Within DFT-r2SCAN, trigonal V5S6 (P-31c, trigonal) is found to have an atomic volume of 16.3 Å3/atom. trigonal KCu2PSe4 (P3121, trigonal) was studied in r2SCAN+rVV10, where its atomic volume equals 22.9 Å3/atom. tetragonal Ag3AsSe4 (I-42m, tetragonal) was studied in DFT-r2SCAN, where its atomic volume equals 26.1 Å3/atom. tetragonal ScCoGe (I4/mmm, tetragonal) was studied in DFT-r2SCAN, where its atomic volume equals 16.1 Å3/atom. Within r2SCAN+rVV10, monoclinic TcB3O8 (P21, monoclinic) is found to have an atomic volume of 12.1 Å3/atom. Within r2SCAN+rVV10, NaAlSe2 (I4/mcm) is found to have an atomic volume of 22.6 Å3/atom. As measured, NaAlSe2 (C2/c) has a volume of 24.88 Å³/atom (diffraction). Within DFT-r2SCAN, cubic Ti8Ta17W7 (Fm-3m, cubic) is found to have an atomic volume of 17.3 Å3/atom. Within DFT-r2SCAN, Ta2PdC (P-3m1) is found to have an atomic volume of 14.3 Å3/atom.